Simulation summary

Calculations on UIrGa$_{5}$ (space group P4/mmm, No. 123) (uniaxial strain ε = +1.5% along [100]) with DFT-PBEsol yield a volume of 18 Å³/atom. As measured, unstrained UIrGa5 (P4/mmm) has a volume of 17.96 Å³/atom (diffraction).

With DFT-r2SCAN, we obtain for CdZn$_{3}$O$_{4}$ (space group R$\bar{3}$m, No. 166) ((0001) biaxial strain, ε = +1%) a volume of 11 Å³/atom.

Calculations on CdHfF$_{6}$ (space group P4/mmm, No. 123) ((001) biaxial strain, ε = -2.25%) with DFT-r2SCAN yield a volume of 19 Å³/atom.

With PET-OMat-S (machine-learned potential), we obtain for CoNiAs (space group F$\bar{4}$3m, No. 216) a volume of 13 Å³/atom.

With r²SCAN+D3(BJ), we obtain for C$_{6}$H$_{4}$BClF$_{3}$AsO$_{2}$ (space group C2/c, No. 15) a volume of 13 Å³/atom.

Calculations on V$_{5}$Mo$_{3}$ (space group P4/mmm, No. 123) (uniaxial strain ε = -1.2% along [001]) with CHGNet 0.3.0 (machine-learned potential) yield a volume of 14 Å³/atom.

Calculations on Ti$_{4}$GaC$_{2}$O (space group P$\bar{6}$m2, No. 187) with MACE-MPA-0 (machine-learned potential) yield a volume of 12 Å³/atom.

With DFT-PBEsol, we obtain for Cu3ZnAl2 (space group Imma) (-2.4% biaxial strain in the (001) plane) a volume of 12 Å³/atom.

With DFT (LDA), we obtain for PtCoGeSi (space group P4mm, No. 99) a volume of 13 Å³/atom.

Calculations on VCuIn$_{2}$ (space group P4/mmm, No. 123) with DFT-PBEsol yield a volume of 16 Å³/atom.

With DFT-HSE06, we obtain for Li$_{2}$MgGeTe$_{4}$ (space group I$\bar{4}$, No. 82) a volume of 31 Å³/atom.

With DFT-r2SCAN, we obtain for gamma-manganese monoselenide (remark: not the ground state) a volume of 26 Å³/atom. In the lab, it shows a volume of 24.70 Å³/atom (diffraction).

With r²SCAN+D3(BJ), we obtain for HfZr2SSe5 (space group P3m1) a volume of 25 Å³/atom.

With DFT-PBEsol, we obtain for NaCaIrH$_{6}$ (space group P4/nmm, No. 129) a volume of 10 Å³/atom.

With DFT-r2SCAN, we obtain for LaPt5As (space group P4/mmm) a volume of 18 Å³/atom.

Calculations on Ba$_{2}$IrO$_{6}$ (space group Fm$\bar{3}$m, No. 225) ((110) biaxial strain, ε = +1.5%) with HISS yield a volume of 15 Å³/atom.